Simulation summary

RhPt₂Te₆ (space group C2/m) | PET-OMAD-S (machine-learned potential) | atomic volume 24.1 Å³/atom
Mg2Cu3Zn (space group R-3m) | MACE-MPA-0 (machine-learned potential) | bulk modulus K 81 GPa
InAl₂GaO₆ (space group R3), (0001) in-plane biaxial strain of +3% | PBE+D3 | electron effective mass 0.26 mₑ
K5AgS3 (space group P-62m), +3% biaxial strain in the (0001) plane, other dimensions held | DFT (PBEsol) | elastic strain energy 9.355 meV atom⁻¹ | mean biaxial stress (tension positive) 1.474 GPa
WHfS₄ (space group P3m1) | rev-vdW-DF2 | atomic volume 20.0 Å³/atom
Rb2Cu2Ti2PN3 (space group Fmm2) | r2SCAN0 | computed direct gap Eg,dir 2.505 eV
Na₄Mg₂SeS₃ (space group Fmm2), +1.5% axial strain in the [010] direction | DFT-LDA | atomic volume 24.7 Å³/atom
high tridymite (silicon dioxide), +1.2% axial strain in the [112̄0] direction | DFT (PBEsol) | atomic volume 17.5 Å³/atom; vs expt.: unstrained SiO2 (P63/mmc): volume 15.23 Å³/atom (diffraction)
CoCu₃Al₈ (space group C2) | optB88-vdW | DOS near EF (about ±0.4 eV) 0.389 states/eV per atom
Sc₅FeN₆ (space group P3̄m1) | PET-OMat-S (machine-learned potential) | bulk modulus K 195 GPa
K₂LiVS₄ (space group Fddd), (001) biaxial strain, ε∥ = +2%, ε⊥ = 0 | PBEsol+U | electron effective mass 1.85 mₑ
δ-molybdenum mononitride (space group P6₃mc), (0001) in-plane biaxial strain of -1% | BLYP | DOS near EF (about ±0.4 eV) 0.415 states/eV per atom
BN (space group P-6m2), at 8 GPa | HSE06@PBE | computed direct gap Eg,dir 5.628 eV; vs expt.: BN (hexagonal (layered), P63/mmc): smallest direct gap 6.42 eV (film, 300 K, photocurrent excitation spectroscopy)
In (space group I-43d) | PET-OMAD-S (machine-learned potential) | atomic volume 25.7 Å³/atom; vs expt.: In (I4/mmm): volume 26.02 Å³/atom (diffraction)
AgGaSSe (space group C2), C2 site ordering | RPBE | electron effective mass 0.11 mₑ
CsAgO (space group I4/mmm), started as I4/m | MACE-MPA-0 (machine-learned potential) | atomic volume 28.2 Å³/atom; vs expt.: volume 26.96 Å³/atom (diffraction)